Calculated properties

r²SCAN run on Sr2Hf6N9 (P-31m) finished: D_calc = 9.64 g/cm^3, formation energy ΔEcp relative to the most competing phases = 0 meV/atom, cohesive energy Ec = 6.78 eV per atom, DOS(EF) = 0.16 per eV per atom
r²SCAN run on Ca2Pb3O8 (C2/m) finished: bulk modulus B0 = 101 GPa
r2SCAN+U+rVV10 run on La2CoHfO6 (P21/c) finished: maximum on-site magnetic moment = 2.63 Bohr magnetons, saturation magnetization = 0.00 T, min(E_non-FM) − EFM = -2 meV per magnetic atom
r²SCAN run on Sn(SO4)2 (P21/c) finished: bulk modulus B0 = 56 GPa
r²SCAN run on Na2TaW5N8 (P6_3/mmc) finished: D_calc = 12.43 g/cm^3, formation energy ΔEcp relative to the most competing phases = 6 meV/atom, cohesive energy Ec = 6.21 eV per atom, DOS(EF) = 0.10 per eV per atom
r²SCAN run on Zr2(CN2)N2 (P-3m1), (10-11) face finished: molecular CH4 adsorption energy (DFT, r2SCAN) = -0.14 eV
r²SCAN run on HfTi3Sn8O16 (C222) finished: formation energy per atom = -2.24 eV per atom
r²SCAN run on SrRuO3 (C2/c) finished: volume = 12.5 A^3/atom [lab value: SrRuO3 (Pnma): volume 12.08 Å³/atom (diffraction)]
r²SCAN run on ScTiNiSi2 (Pmmn) finished: formation energy per atom = -0.78 eV per atom
GGA-PBEsol run on Zr5Ge3O16 (P-4) finished: total magnetic moment per atom = 0.00 μ_B/atom
HSE06 run on KSr4Hf3Ti2ON9 (P4/nmm) finished: calculated bandgap energy = 2.08 eV
HSE06 with spin-orbit coupling where it matters, at 300 K run on Ag2MgSn2Cl8 (C2/m) finished: HSE06 density-of-states hole mass mdh = 5.37 mₑ